DFT results

| Compound | Symmetry | Case | Functional | Remark | Result | measured |
|---|---|---|---|---|---|---|
| orthorhombic Co2 Ni1 Si2 Ti1 | No. 26 | +1.5% strain applied along the [100] axis | GGA-PBE | - | electronic DOS in a window of about ±0.4 eV centered on the Fermi energy 0.693 states/eV per atom | - |
| ZrTi9Ge6 | Amm2 | - | GGA-PBE | - | electronic DOS in a window of about ±0.4 eV centered on the Fermi energy 0.752 states/eV per atom | - |
| hexagonal Cd5 Pd5 Sr2 | No. 187 | (0001) biaxial strain, ε = -1.2% | rSCAN | - | electronic DOS in a window of about ±0.4 eV centered on the Fermi energy 0.384 states/eV per atom | - |
| Ni | Fm-3m | spins ferromagnetic | GGA-PBEsol | - | electronic DOS in a window of about ±0.4 eV centered on the Fermi energy 1.498 states/eV per atom; spin polarization near the Fermi level -67.87 %; largest on-site spin moment 0.659 μ_B | Ni (Fm-3m): ordered moment = 0.6 μB (for Ni, reduced to saturation at 0 K) |
| orthorhombic Mo2 Nb1 Se8 W1 | No. 25 | (010) biaxial strain, ε = -1.5% | r2SCAN meta-GGA | doubtful | electronic DOS in a window of about ±0.4 eV centered on the Fermi energy 0.280 states/eV per atom | - |
| TaMoSn2S8 | Pmm2 | +0.5% biaxial strain in the (010) plane | PBE+D3(BJ) | - | electronic DOS in a window of about ±0.4 eV centered on the Fermi energy 0.397 states/eV per atom; strain-induced change in total energy 0.407 meV/atom; mean in-plane stress (negative in compression) 0.712 GPa | - |
| orthorhombic Co1 Fe3 Ni8 | No. 47 | - | GGA-PBEsol | - | electronic DOS in a window of about ±0.4 eV centered on the Fermi energy 0.824 states/eV per atom; spin polarization near the Fermi level -54.40 %; largest on-site spin moment 2.833 μ_B | - |
| Nb4Pd3P8 | P-4m2 | at 3 GPa | AM05 | - | electronic DOS in a window of about ±0.4 eV centered on the Fermi energy 0.405 states/eV per atom | - |
| trigonal Se6 Te4 Zr5 | No. 156 | - | rev-vdW-DF2 | - | electronic DOS in a window of about ±0.4 eV centered on the Fermi energy 0.255 states/eV per atom | - |
| trigonal As1 Br1 W1 | No. 156 | - | PBE+D3(BJ) | - | electronic DOS in a window of about ±0.4 eV centered on the Fermi energy 0.447 states/eV per atom; total energy with respect to the P63mc-ordered phase 134.4 meV/atom | - |
| Si2CGe | P3m1 | +0.75% uniaxial strain along [1-100] | GGA-PBEsol | - | electronic DOS in a window of about ±0.4 eV centered on the Fermi energy 0.227 states/eV per atom; strain-induced change in total energy 0.293 meV/atom; uniaxial tensile stress (negative in compression) 0.880 GPa | - |
| orthorhombic Al1 N2 P1 | No. 38 | at the lattice parameters of AlBN2 | PBE+D3(BJ) | - | electronic DOS in a window of about ±0.4 eV centered on the Fermi energy 0.293 states/eV per atom | - |